Computed values

Crystal, Space group, Case, Method, Remark, Result, expt.
rock-salt MgSe, Fm-3m, "+2.4% uniaxial strain along [001], other dimensions held", PET-OMat-S (machine-learned potential), -, strain energy per atom 4.032 meV atom⁻¹; uniaxial stress σ (positive in tension) 2.397 GPa, -
Mg3Ba3AsN2H3, "R3, no. 146", -, DFT-r2SCAN, -, average volume per atom 19 Å³/atom, -
Ge2Sn, "P4/nmm, no. 129", using the Ni2Sn cell parameters, DFT-r2SCAN, -, calculated band gap Eg 0.0 eV, -
AlB2-type NbB2, -, "(10-10) biaxial strain, ε = +1.6%", DFT-r2SCAN, -, average volume per atom 9 Å³/atom, -
CdLuCsBr6, "P312, no. 149", -, mBEEF, doubtful, directionally averaged hole effective mass (harmonic mean) 6.728 m0, -
rhombohedral BaTiO3, R3m, +1.6% biaxial strain in the (0001) plane, DFT-r2SCAN, without LO-TO splitting, maximum zone-center phonon frequency (no LO-TO splitting) 539 cm-1, "unstrained BaTiO3 (R3m): highest zone-centre phonon = 522 cm⁻¹ (single crystal, Raman scattering)"
Zr2MoTiSi4, Pm, -, DFT-PBEsol, -, B0 166 GPa, -
SiC2N4, "Pn-3m, no. 224", -, PET-MAD-S 1.6 (machine-learned potential), -, average volume per atom 21 Å³/atom, -
Zn2Cd2CaS5, "R3m, no. 160", -, DFT-HSE06, without LO-TO splitting, maximum zone-center phonon frequency (no LO-TO splitting) 362 cm-1, -
Cd2PAt, "I-42d, no. 122", -, TASK, -, directionally averaged hole effective mass (harmonic mean) 0.345 m0, -
InAsSSe3, "P1, no. 1", -, DFT-r2SCAN, -, wavenumber of the lowest-lying optical phonon at the Brillouin zone centre (negative if imaginary) 45.78 cm-1, -
AgNCO, "Cmcm, no. 63", "(010) biaxial strain, ε = -0.8%", rVV10, -, calculated smallest valence-to-conduction band gap at the same k-point 2.099 eV, -
scheelite NbLuO4, "I41/a, no. 88", -, DFT-r2SCAN, doubtful, me* 2.32 m0, -
SnIn2ZnO6, "R3, no. 146", -2.4% [0001] uniaxial strain, DFT-r2SCAN, without LO-TO splitting, maximum zone-center phonon frequency (no LO-TO splitting) 642 cm-1, -
NbCuSn, P63/mmc, -, PET-OMAD-S (machine-learned potential), -, "arithmetic mean of the Voigt and Reuss shear moduli 53.84 GPa; Hill-averaged Young's modulus 143.5 GPa; νH 0.333; longitudinal wave speed cL in a polycrystal 4.833 km s⁻¹; speed of sound (shear waves, polycrystal) 2.420 km s⁻¹; Debye temperature ΘD from the average sound velocity 317.0 K", -
Zn4Mg2Se5Te, "P3, no. 143", -, DFT-PBEsol, -, formation energy -0.8 eV/atom, -
AgMgCo2Hf8, "I4/mmm, no. 139", -, DFT-PBEsol, doubtful: two programs disagree under PBEsol, largest on-site spin moment 0.444 Bohr magnetons, -
Ba2CdO3, Immm, -, DFT-PBEsol, -, formation energy -2.0 eV/atom, -
ZnHg2CdTeS3, "Cm, no. 8", -, DFT-r2SCAN, -, highest zone-center phonon frequency of the computed cell 285.0 cm-1; mixing enthalpy with respect to Cm CdHg2ZnTe4 and Cm CdHg2ZnS4 59.91 meV atom⁻¹, -
Ge5SSe2Te2, "I4mm, no. 107", -, DFT-r2SCAN, -, formation energy -0.1 eV/atom, -
CuLaSeTe, "R-3m, no. 166", -, SevenNet-l3i5 (machine-learned potential), -, formation energy -1.1 eV/atom, -
In6WO12, R-3, -1.2% uniaxial strain along [0001], DFT-r2SCAN, -, mean lateral strain ε_lat 0.406 %, -
Si3P4, "Fd-3m, no. 227", -, HSE12s, -, calculated band gap Eg 0.0 eV, -
NiVSi, "C2/m, no. 12", -, DFT-r2SCAN, -, average volume per atom 12 Å³/atom, -